Simulation summary

Mn2CoCuSb2 (P-4m2, No. 115) was studied in PBEsol, where its magnetic moment equals 1.33 μB/atom. Within PBE, CuGaAsBr (I212121, No. 24) ([100], [010] shear strain component = +3.38%) is found to have a nearest-neighbor distance averaged over all atoms of 2.434 Å, a d_min(As–first shell) of 2.346 Å and a maximum first-shell bond length around arsenic of 2.442 Å. gamma-nickel was studied in r2SCAN, where its bulk modulus B equals 227 GPa. In the lab, it shows a bulk modulus of 186 GPa (isothermal). Within PBEsol, TbCoAgB2 (I-4m2, No. 119) is found to have a ΔE_f of -0.12 eV/atom. YScAlN3 (Imm2, No. 44) (biaxially strained by -2% in the (010) plane) was studied in PBEsol, where its a-axis lattice constant equals 3.079 Å, its cell length b equals 4.698 Å, its cell parameter along the c axis equals 9.253 Å, its crystal density equals 5.034 g/cm3, its nearest-neighbor distance averaged over all atoms equals 2.112 Å and its d_min(Sc–first shell) equals 2.112 Å. AlGaV2Se8 (C2, No. 5) (biaxially strained by -0.75% in the (001) plane) was studied in PBE0+D3(BJ)-ATM, where its theoretical minimum direct band gap equals 1.581 eV. Within PBEsol, GeSiN2O (Cc, No. 9) (Cc-ordered, unlike-pair fraction 43%) is found to have a ΔE_f of -1.20 eV/atom. Within LDA, InB2N2P (Cm, No. 8) is found to have a ΔE_f of -0.30 eV/atom. Within PET-OMAD-S (machine-learned potential), VMo2TaC4 (R3m, No. 160) (biaxially strained by -3% in the (10-10) plane) is found to have an atomic volume of 9.7 Å³ per atom. Within PBE, MgMnZnN3 (Cc, No. 9) (magnetic moments reversed on every other (001) plane) is found to have a magnetic moment of 0.00 μB/atom. Within PBE, ordered Mg0.5Zn0.5 (R-3m, No. 166) is found to have an atomic volume of 18.8 Å³ per atom. Within r2SCAN, RhCo (P-3m1, No. 164) is found to have an average DOS within approximately ±0.2 eV of the Fermi level of 1.042 states/eV per atom, a near-E_F spin polarization of -30.72 % and a largest local spin magnetic moment μ_spin of 2.048 μ_B. Within PBE+D3(BJ), NbMoS4 (P-6m2, No. 187) (biaxially strained by +1.5% in the (0001) plane) is found to have a strain component in the direction normal to (0001) of -0.328 %. Within PBE, TaVN2 (P-6, No. 174) (uniaxially strained by +1.5% along [0001], zero transverse strain) is found to have an energy relative to the unstrained structure of 4.133 meV/atom and a uniaxial stress (tension positive) of 8.871 GPa. ScIn2AlN4 (P4mm) was studied in PET-OMAD-S (machine-learned potential), where its lowest zone-centre optic mode frequency (negative when imaginary) equals -155.0 cm-1. BaSrZr2O6 (P4/mmm, No. 123) was studied in r2SCAN, where its atomic volume equals 14.6 Å³ per atom. W3MoS6Se2 (Imm2) (+2% biaxial strain in the (010) plane, other dimensions held) was studied in PBE+D3(BJ), where its theoretical energy gap equals 0.53 eV. Hf6TaNbC8 (C2/m, No. 12) was studied in LAK, where its average DOS within approximately ±0.4 eV of the Fermi level equals 0.190 states/eV per atom. Within PBE, TaNbO5 (Cmcm, No. 63) is found to have a maximum first-shell bond length around tantalum of 1.945 Å. Within MS2, VNbO4 (Cmmm, No. 65) (biaxially strained by +1% in the (001) plane) is found to have a theoretical energy gap of 0.00 eV. ZrSn3S8 (R-3m) (+1.5% biaxial strain in the (0001) plane, other dimensions held) was studied in PET-OMat-S+D3(BJ) (machine-learned potential), where its energy relative to the unstrained structure equals 3.463 meV/atom and its mean in-plane stress (negative in compression) equals 1.556 GPa. wurtzite CdSe (P63mc) (+1.2% biaxial strain in the (0001) plane) was studied in LDA (VWN) (remark: doubtful: the gap is so narrow that the bands may be inverted), where its orientationally averaged effective hole mass (harmonic average) equals 0.078 mₑ. As measured, unstrained CdSe (P63mc) has a hole mass of 0.6 m_e (density-of-states). Within r²SCAN+D3(BJ), a two-dimensional crystal of stannous oxide is found to have a conduction band minimum below the vacuum level of 2.30 eV. Within PBEsol, ordered Zn0.5Hg0.5Te (P-4m2, No. 115) is found to have an a-axis lattice constant of 4.440 Å, a cell parameter along the c axis of 6.326 Å, a crystal density of 6.939 g/cm3, a nearest-neighbor distance averaged over all atoms of 2.688 Å, a d_min(Zn–first shell) of 2.649 Å and a maximum first-shell bond length around zinc of 2.649 Å. tetragonal BaTiO3 (P4mm) (-2.4% uniaxial strain along [110]) was studied in SevenNet-l3i5 (machine-learned potential), where its atomic volume equals 13.4 Å³ per atom. In experiments on unstrained BaTiO3 (P4mm), the volume is 12.86 Å³/atom (diffraction). WC-type molybdenum monophosphide (biaxially strained by -1.2% in the (0001) plane) was studied in PBEsol (remark: without LO-TO splitting), where its highest phonon wavenumber at q = 0 (without LO–TO splitting) equals 422 cm-1. In experiments on unstrained MoP (P-6m2), the highest zone-centre phonon is 409 cm⁻¹ (single crystal, Raman at room temperature). Pb2TiSnO6 (P4/mmm) was studied in LDA, where its lowest zone-centre optic mode frequency (negative when imaginary) equals -182.3 cm-1. 4H-carborundum was studied in r2SCAN, where its atomic volume equals 10.4 Å³ per atom. Measurements on SiC (R3m) find a volume of 10.36 Å³/atom (diffraction). Within GFN1-xTB (tight binding), zinc-blende aluminium arsenide (biaxially strained by -3% in the (001) plane) is found to have a lowest zone-centre optic mode frequency (negative when imaginary) of 350.8 cm-1. Within PET-OMat-S (machine-learned potential), SnGeO4 (P-421m) is found to have an atomic volume of 11.2 Å³ per atom. Within PBEsol, alpha-vanadia (Pmmn, No. 59) is found to have an orientationally averaged effective hole mass (harmonic average) of 2.502 mₑ. Au4NBr (P-43m, No. 215) was studied in PBEsol, where its bulk modulus B equals 78 GPa.